Computed values

When HfO$_6$S$_2$ (P-3m1) is calculated with DD-RSH-CAM, the calculated smallest direct gap is 7.495 eV and the median energy of the optical transitions is 12.81 eV.

When F$_8$Mg$_2$NiSr (P2/m) is calculated with HSE, the largest spin moment on one atom is 1.806 μB.

When C$_4$H$_3$F$_2$N (Pbca) (at 3 GPa) is calculated with vdW-DF3-opt1, the volume is 8.5 Å³ per atom. Experiment gives C4H3F2N (Pbca) at ambient pressure a volume of 10.40 Å³/atom (120 K, diffraction).

When TaSeS (R-3m) is calculated with r2SCAN+D3(BJ), the lattice constant a is 3.423 Å, the lattice constant c is 37.39 Å, the density is 7.669 g/cm³ and the mean distance to the nearest neighbour is 2.529 Å.

We ran BLYP on CoFe$_2$Mn$_3$ (P2/m) (at 8 GPa) and found that its calculated band gap is 0.00 eV.

We ran HSE on Co$_4$Ni$_3$Pt (Pmm2) (-2% biaxial strain in the (010) plane) (remark: doubtful: the cells may be in different spin or electronic states, so their differences needn't come from the stated change) and found that its density of states within about 0.2 eV of the Fermi level is 0.337 states/eV per atom, its spin polarisation near the Fermi level is -34.77 % and its largest spin moment on one atom is 2.238 μB.

When a 2D slab of Bi$_2$Ge$_2$Se$_5$ (+1% biaxial strain in its plane) is calculated with HSE (remark: doubtful: the cell may not be fully relaxed), the electron effective mass is 0.13 electron masses.

We ran r2SCAN-L on Co$_2$Ni$_2$Pt$_3$ (I4mm) and found that its magnetic moment is 0.85 μB per atom.

When Rb2LiRhF6 (Fm-3m, No. 225) is calculated with AM05, the calculated band gap is 1.77 eV.

We ran EAM (force field) on Pd$_8$Zr (I4/mmm) and found that its elastic constant C44 is 53.51 GPa, its Poisson's ratio (Hill average) is 0.395, its longitudinal speed of sound in a polycrystal is 4.236 km/s, its transverse speed of sound in a polycrystal is 1.767 km/s and its elastic Debye temperature is 237.6 K.

We ran r²SCAN on Ge$_3$Mn$_2$PtSc$_3$ (Amm2) (spins alternating (010) planes) and found that its density is 7.026 g/cm³ and its mean distance to the nearest neighbour is 2.654 Å.

We ran rev-vdW-DF2 on CGe (P6$_3$/mmc) (-3.6% uniaxial strain along [0001]) (remark: doubtful: the gap is so narrow that the bands may be crossed or inverted) and found that its calculated band gap is 0.04 eV.

We ran r²SCAN on NbRh$_5$V$_4$ (P4/mmm) and found that its volume is 13.9 Å³ per atom.

We ran SCAN+rVV10 on Ba$_2$Fe$_2$LiN$_3$ (C2/c) and found that its calculated band gap is 0.91 eV.

We ran LDA on B2 NiTi (Pm-3m) and found that its volume is 12.7 Å³ per atom. In experiments on NiTi (P21/m), the volume is 13.68 Å³/atom (diffraction).

When Ni$_5$PdSe$_2$Te$_6$ (R3m) (at 1.5 GPa) is calculated with r²SCAN, the density of states within about 0.4 eV of the Fermi level is 0.575 states/eV per atom.

When HfZrMo6N8 (Fmmm) is calculated with r²SCAN, the volume is 10.7 Å³ per atom.

When C$_4$H$_4$N$_6$Te$_5$ (P2$_1$/c) is calculated with r2SCAN+D4, the hole mass (harmonic mean over directions) is 2.244 m_e.

When CoMn$_2$N (P-6m2) is calculated with SevenNet-0 (machine-learned potential), the bulk modulus is 160 GPa.

We ran HSE on Ca$_2$Ge$_3$MgPt$_4$ (P-4m2) (-3% biaxial strain in the (110) plane) and found that its calculated band gap is 0.00 eV.

We ran GGA-PBEsol on CrLa$_2$P$_4$Ru$_3$ (P-4m2) and found that its volume is 16.5 Å³ per atom.

When LiHfRhSn (F-43m) is calculated with MGGAC (remark: doubtful), the electron effective mass is 2.56 electron masses.

When MnPd$_{11}$ (Immm) (+1.6% biaxial strain in the (001) plane) is calculated with GGA-PBEsol (remark: not the ground state), the lattice constant a is 3.927 Å, the lattice constant b is 7.870 Å, the lattice constant c is 11.33 Å, the density is 11.62 g/cm³, the mean distance to the nearest neighbour is 2.699 Å and the shortest distance from Pd to its first shell of neighbours is 2.690 Å.

When C$_5$H$_6$IN$_3$O$_2$ (P2$_1$2$_1$2$_1$) (at 2 GPa) is calculated with vdW-DF3-opt1, the calculated band gap is 1.43 eV. Experiment gives C5H6IN3O2 (P212121) at ambient pressure an optical gap of 2.53 eV (UV-Vis transmission cutoff).

When Ag$_2$Al$_2$Y (I4/mmm) is calculated with GGA-PBEsol, the lowest optical phonon at the zone centre (negative if imaginary) is 86.91 cm⁻¹.

We ran GGA-PBEsol on InMoN$_2$ (R-3m) and found that its volume is 12.7 Å³ per atom.

We ran MS1 on PdSn$_4$ (Ccce) (+2% uniaxial strain along [100]) (remark: doubtful: the cell may not be fully relaxed) and found that its volume is 23.8 Å³ per atom. Experiment gives unstrained PdSn4 (Ccce) a volume of 23.55 Å³/atom (diffraction).

When Lu$_3$O$_8$ (P-62m) (on the lattice of U3O8) is calculated with HSE (remark: doubtful: this method may have relaxed the cell to another structure than the given one), the density of states within about 0.4 eV of the Fermi level is 0.527 states/eV per atom.

We ran r²SCAN on a 2D slab of Bi$_2$BrClO$_2$ (-1% biaxial strain in its plane) (remark: without LO-TO splitting) and found that its highest zone-center phonon is 546 cm⁻¹.

When BeAg2GeSe4 (Fmm2) is calculated with GGA-PBEsol, the energy relative to the I-4 order is 55.09 meV/atom.

We ran GGA-PBEsol on STl$_2$ (P-3m1) (on the lattice of Tl2Se) and found that its density of states within about 0.2 eV of the Fermi level is 0.024 states/eV per atom, its shear modulus (Hill average) is 9.24 GPa, its Young's modulus (Hill average) is 23.22 GPa, its elastic constant C11 is 35.74 GPa, its elastic constant C12 is 12.48 GPa and its elastic constant C13 is 11.79 GPa.

When Cs2Rb2KCuSb2 (R-3m) (+2% biaxial strain in the (10-10) plane) is calculated with HSE, the volume is 42.8 Å³ per atom.